{"formula": "Ni6Au3ZnCu2", "sg": "C2/m", "xc": "DFT-PBEsol", "formation enthalpy [eV per atom]": 0.01}
{"formula": "Mg2AlB6", "sg": "#166", "xc": "DFT-PBEsol", "polycrystalline longitudinal sound velocity [km/s]": 10.81, "polycrystalline shear wave velocity [km/s]": 6.612, "ΘD (elastic) [K]": 1044}
{"formula": "Hf2V3Ni", "sg": "#166", "xc": "optB88-vdW", "calculated VBM–CBM gap [eV]": 0.00}
{"formula": "Li2CaTiO4", "sg": "#121", "xc": "PBEsol+D3(BJ)", "static εr": 10.7}
{"formula": "FeIr2Al3", "sg": "#123", "xc": "HISS", "remark": "without LO-TO splitting", "highest Γ-point phonon frequency [cm-1]": 450}
{"formula": "Mg2CdO3", "sg": "#139", "case": "in the Mg2ZnO3 lattice", "xc": "DFT-HSE06", "calculated VBM–CBM gap [eV]": 3.24}
{"formula": "In2GaPAs2", "sg": "#8", "xc": "r²SCAN+D3(BJ)", "volume per atom [Å3/atom]": 25.3}
{"formula": "Pb2Sn2SeSTe2", "sg": "#6", "xc": "PET-MAD-S 1.6 (machine-learned potential)", "formation enthalpy [eV per atom]": -0.47}
{"formula": "Cu2HgSiSTe2Se", "sg": "#8", "xc": "DFT-HSE06", "formation enthalpy [eV per atom]": -0.33}
{"formula": "Ti4Pt4PbSi3", "sg": "I-42m", "xc": "OFR2", "remark": "doubtful", "average electron effective mass [m₀]": 0.68}
{"formula": "Ca2SnO4 (calcium orthostannate)", "sg": "#55", "case": "at a pressure of 12 GPa", "xc": "DFT-PBEsol", "volume per atom [Å3/atom]": 11.9, "lab value": "Ca2SnO4 (Pbam) at ambient pressure: volume 13.02 Å³/atom (diffraction)"}
{"formula": "HfZrIr2As2", "sg": "#115", "xc": "WC", "calculated VBM–CBM gap [eV]": 0.00}
{"formula": "C3BrN", "sg": "P21/m", "xc": "r²SCAN+D3(BJ)", "remark": "doubtful: it relaxed to a cell whose proportions differ from the given one's by over 8%; without LO-TO splitting", "highest Γ-point phonon frequency [cm-1]": 2309}
{"formula": "Hf2PtPd", "sg": "Amm2", "xc": "DFT-PBEsol", "remark": "without LO-TO splitting", "highest Γ-point phonon frequency [cm-1]": 175}
{"formula": "Al3GaP2As2", "sg": "#38", "xc": "DFT-HSE06", "calculated VBM–CBM gap [eV]": 1.94}
{"formula": "W3Rh5", "sg": "#38", "case": "at a pressure of 4.5 GPa", "xc": "DFT-r2SCAN", "volume per atom [Å3/atom]": 14.1}
{"formula": "V3Mn2Pd", "sg": "#123", "xc": "DFT-HSE06", "DOS within ~0.4 eV of EF [states/eV per atom]": 0.466}
{"formula": "Hf3WO8", "sg": "#71", "xc": "MS-B86bl", "DOS within ~0.4 eV of EF [states/eV per atom]": 0.507}
{"formula": "YPt2Zn", "sg": "#123", "xc": "HISS", "lowest optical-branch frequency at the BZ center (negative for an imaginary mode) [cm-1]": 43.13}
{"formula": "Hf2GeS4Se2", "sg": "#8", "xc": "HSE06+D3(BJ)", "calculated VBM–CBM gap [eV]": 0.85}
{"formula": "RbAg2CuS2", "sg": "#139", "xc": "DFT-HSE06", "calculated smallest valence-to-conduction band gap at the same k-point [eV]": 2.042}
{"formula": "HfSnSe2Te2", "sg": "#164", "xc": "DFT (LDA)", "formation enthalpy [eV per atom]": -0.59}
{"formula": "ScPt5S", "sg": "#123", "xc": "SevenNet-l3i5 (machine-learned potential)", "lowest optical-branch frequency at the BZ center (negative for an imaginary mode) [cm-1]": -100.3}
{"formula": "LaIn2BiTe4", "sg": "#10", "xc": "r²SCAN+SOC", "formation enthalpy [eV per atom]": -0.72}